DFT results

Compound  Symmetry  System  observed  Method  Remark  Result
RbPb2Cl5  P21/c  based on the r²SCAN-rVV10 crystal structure  band gap = 4.83 eV (monoclinic)  DD-RSH-CAM with spin-orbit coupling  -  theoretical direct gap E_g^dir 5.17 eV
C54-TiSi2  -  -  bulk modulus = 148.9 GPa (single crystal, Hill average of Nakamura's measured elastic constants)  optB86b-vdW  -  B_0 144 GPa
chalcopyrite CuFeS2  -  -  formation enthalpy = -190.4 kJ/mol (tetragonal, 298 K)  B3LYP  -  formation energy from the elements -0.63 eV/atom
ZnSO4·7H2O  P212121  -  -  r2SCAN+rVV10  -  elastic constant C33 36.5 GPa; elastic constant C44 11.9 GPa; elastic constant C66 19.7 GPa
Bi2MnTe4  R-3m  -  -  HSEsol  -  B_0 32 GPa
C15 NbCr2  -  -  a = 6.974 Å (diffraction)  revTPSS  -  lattice parameter a 6.890 angstrom
tongbaite (Cr3C2)  -  -  volume = 8.98 Å³/atom (diffraction)  PET-OMATPES (a learned potential that was trained on r2SCAN), at its own relaxed structure and not DFT's  -  atomic volume 8.6 Å³ per atom
rock-salt LaS  Fm-3m  -  -  MS2  the same as its TO mode, since it is a metal in this method  LO(Γ) frequency 262 1/cm
NiO  Fm-3m  on the r2SCAN+U structure  band gap = 4.2 eV (probably from optical gap)  HSE06  -  theoretical E_gap 4.48 eV
half-Heusler HoNiSb  -  -  band gap = 0.15 eV (thermal activation gap)  HSE06+D3  4f levels left out  theoretical E_gap 0.46 eV
rutile CrO2  P42/mnm  -  -  RPBE  -  μ_spin(Cr) 1.80 Bohr magnetons
cubic ZrO2  Fm-3m  -  a = 5.07 Å (fluorite)  vdW-DF-cx  -  lattice parameter a 5.076 angstrom
CaIrO3  Cmcm  -  -  optB86b-vdW  -  formation energy from the elements -1.89 eV/atom
scheelite-type PbWO4  I41/a  -  -  PBE+U  -  elastic constant C33 85.4 GPa; elastic constant C44 21.6 GPa; elastic constant C66 33.8 GPa
CdMoTeO6  P-421m  -  -  SCAN  -  formation energy from the elements -1.66 eV/atom
VMoO5  P4/n  using the Hubbard-U-corrected r2SCAN-rVV10 structure  band gap = 1.6 eV (photoacoustic spectroscopy)  mTASK  -  theoretical E_gap 1.84 eV
Cs2HfF6  P-3m1  -  -  B3LYP  -  theoretical E_gap 9.45 eV
rock-salt CoO  Fm-3m  -  zone-centre LO phonon = 542 cm⁻¹ (NaCl structure)  optB86b-vdW  the mean of the levels into which its lower symmetry splits it; the same as its TO mode, since it is a metal in this method  LO(Γ) frequency 364 1/cm
Ba3InS4Cl  I4/mcm  -  -  r2SCAN+D3  -  theoretical E_gap 3.30 eV
211 MAX phase Ta2AlC  -  -  a = 3.08 Å (powder, X-ray diffraction)  r2SCAN-L  -  lattice parameter a 3.084 angstrom; cell length c 13.922 angstrom
Hf2InC MAX phase  P63/mmc  -  -  LAK  -  formation energy from the elements -0.73 eV/atom
Sr2SnS3F2  Pnma  -  a = 5.936, b = 18.842, c = 5.949 Å (diffraction, on the paper's own axes)  RPBE  -  lattice parameter a 6.119 angstrom; length of lattice vector b 19.368 angstrom; cell length c 6.184 angstrom
A15 V3Ir  -  -  volume = 13.70 Å³/atom (diffraction)  r2SCAN+rVV10  -  atomic volume 13.3 Å³ per atom
rock-salt YS  Fm-3m  -  shear modulus = 48.88 GPa (single crystal, isotropic average of ultrasonic single-crystal elastic constants), Young's modulus = 125.5 GPa (single crystal, isotropic average of ultrasonic single-crystal elastic constants), Poisson's ratio = 0.284 (NaCl type, polycrystal), C11 = 250 GPa, C12 = 20 GPa  r2SCAN+rVV10  -  effective isotropic shear modulus μ 49.6 GPa; orientation-averaged Young's modulus 128 GPa; isotropic Poisson's ratio 0.293; elastic constant C11 254 GPa; elastic constant C12 28.1 GPa; elastic constant C13 28.1 GPa